cubic YCu7O12 (Im-3); DFT-r2SCAN; density: 6.39 g/cm^3; signed distance to the hull of all other phases (positive above): 24 meV/atom; atomisation energy per atom: 4.31 eV atom⁻¹
Mn(IO3)F (Pnma); DFT-r2SCAN; V/N: 15.5 A^3/atom
LiMoS2 (P-1); DFT-HSE06; calculated bandgap energy: 1.63 eV
trigonal NaPbLuF6 (P3); PBE0; ΔHf: -3.32 eV atom⁻¹
Ni2In-type Mg2Si; DFT-PBE; V/N: 18.9 A^3/atom; vs experimental value: Mg2Si (Fm-3m): volume = 21.34 Å³/atom (diffraction)
tetragonal NO2I (P4bm); DFT-HSE06; calculated smallest valence-to-conduction band separation at the same k-point: 2.53 eV
B2 CoGa; DFT-PBE; density: 8.90 g/cm^3; signed distance to the hull of all other phases (positive above): -54 meV/atom; atomisation energy per atom: 4.08 eV atom⁻¹; DOS(EF): 0.36 per eV per atom
RbScHf2O6 (P3m1); G0W0 with spin-orbit coupling; calculated bandgap energy: 5.83 eV
bowieite (Rh2S3), non-spin-polarized; DFT-PBE; V/N: 15.9 A^3/atom; vs experimental value: Rh2S3 (Pbcn): volume = 15.54 Å³/atom (diffraction)
trigonal RbLuCdF6 (P-3); DFT-PBEsol; density: 6.30 g/cm^3
monoclinic CuCoF6 (P21/c); r2SCAN+U; density: 4.27 g/cm^3; signed distance to the hull of all other phases (positive above): -10 meV/atom
tetragonal Ba3Au2H8 (I4/mmm); DFT-r2SCAN; calculated bandgap energy: 0.00 eV
orthorhombic La4O4Se3 (Amm2); G0W0 from r2SCAN (with r2SCAN's spin-orbit coupling added); calculated smallest direct gap from G0W0 with spin-orbit coupling: 2.58 eV; calculated offset of the smallest direct gap above the band gap in G0W0 with SOC: 0.04 eV
hexagonal YNi2Si (P63/mmc); DFT-r2SCAN; calculated bandgap energy: 0.00 eV
orthorhombic Zr3ON3I (Cmcm); DFT-r2SCAN; magnetic moment per atom: 0.00 Bohr magnetons per atom
HfMn6Ir6 (Cmmm); DFT-r2SCAN; ΔHf: -0.51 eV atom⁻¹